DFT results

At the r2SCAN meta-GGA level, Zn3Mo2N4 (P-3m1) shows an atomic volume of 11.0 A^3/atom. At the r²SCAN+U level, monoclinic Ni3MoO6 (C2/m) shows an atomic volume of 11.1 A^3/atom. At the r2SCAN meta-GGA level, cubic Ta3N4 (I-43d) shows an atomic volume of 14.2 A^3/atom. According to r²SCAN0, hexagonal Ca3La3(BO3)5 (P6_3mc) has an atomic volume of 11.6 A^3/atom. As measured, it has a volume of 11.81 Å³/atom (diffraction). At the r²SCAN+D4 level, Bi2Ge2Se5 (P-3m1) shows an atomic volume of 26.7 A^3/atom. According to r²SCAN+rVV10, tetragonal Zn3Sn3P4 (I-4m2) has an atomic volume of 23.2 A^3/atom. According to r²SCAN+rVV10, CdSn5Sb2 (I-42m) has an atomic volume of 35.2 A^3/atom. According to r2SCAN meta-GGA, monoclinic LiLa3HfTiO9 (P2_1/c) has an atomic volume of 12.9 A^3/atom. According to DFT (PBEsol), orthorhombic FeCoB (Fmmm) has an atomic volume of 8.5 A^3/atom. At the r²SCAN+rVV10 level, monoclinic AuCrGeTe5 (Pm) shows an atomic volume of 27.8 A^3/atom. At the r²SCAN+rVV10 level, Na7AgPd4Te7Se (Cm) shows an atomic volume of 25.5 A^3/atom. According to r2SCAN meta-GGA, orthorhombic CaYCuO3 (Pbcm) has an atomic volume of 14.9 A^3/atom. At the r2SCAN meta-GGA level, orthorhombic GeP2 (Pnma) shows an atomic volume of 22.7 A^3/atom. According to r²SCAN+rVV10, monoclinic Y2SnSe4 (C2/m) has an atomic volume of 29.0 A^3/atom. At the r²SCAN+rVV10 level, monoclinic Hg2ZnO3 (Pc) shows an atomic volume of 14.3 A^3/atom. According to HSE06+D3, tetragonal CdTe (P4_2/mnm) has an atomic volume of 35.2 A^3/atom. Measurements on CdTe (F-43m) find a volume of 34.01 Å³/atom (diffraction).